DFT results

Crystal & Space group & System & Functional & Remark & Result & measured \\
\hline
Ag1 Bi1 P2 Se6 & No. 148 & - & r2SCAN & - & E$_{f}$ -0.24 eV atom⁻¹ & - \\
F3 Sb1 & No. 40 & - & HSE06, corrected for spin-orbit coupling & - & E$_{f}$ -2.37 eV atom⁻¹ & formation enthalpy = -915.5 kJ/mol (orthorhombic, 298 K) \\
half-Heusler TiPtSn & F-43m & - & OFR2 & - & unit cell dimension a 6.159 Å & a = 6.16 Å (diffraction) \\
Bi1 Eu1 O9 W2 & No. 62 & - & HSEsol & - & calculated direct band gap 2.85 eV & - \\
Cs2 I6 Sn1 & No. 225 & - & HSE06 & the highest of several & zone-centre longitudinal optic mode frequency 178 1/cm & - \\
fluorite CdF2 & Fm-3m & - & r2SCAN0 & - & E$_{f}$ -2.58 eV atom⁻¹ & formation enthalpy = -700.4 kJ/mol (298 K, fluorine bomb calorimetry) \\
Rb2ZrF6 & P-3m1 & - & r2SCAN+rVV10 & - & unit cell dimension a 6.064 Å; unit-cell parameter c 4.698 Å & a = 6.16, c = 4.82 Å (X-ray diffraction) \\
α-VIr & Cmmm & - & r2SCAN0 & in its own antiferromagnetic order & magnetic moment per atom 0.00 Bohr magnetons per atom & - \\
dioptase (CuSiO$_{3}$·H$_{2}$O) & - & - & RPBE & in its own antiferromagnetic order & magnetic moment per atom 0.00 Bohr magnetons per atom & - \\
Cl1 O1 Ti1 & No. 59 & - & optB86b-vdW & - & isotropic modulus of rigidity 31.5 GPa; E (polycrystalline average) 75.2 GPa; Poisson's ratio of a randomly oriented polycrystal 0.194; stiffness matrix element C11 150 GPa; stiffness matrix element C12 4.3 GPa; stiffness matrix element C13 16.5 GPa & - \\
Ba4 Ga5 Li1 Se12 & No. 114 & - & vdW-DF3-opt2 & - & V/N 27.6 Å³/atom & volume = 27.35 Å³/atom (93 K, diffraction) \\
Na6 O1 S8 Si3 & No. 14 & at the r²SCAN equilibrium geometry & r2SCANh & - & calculated direct band gap 4.80 eV & - \\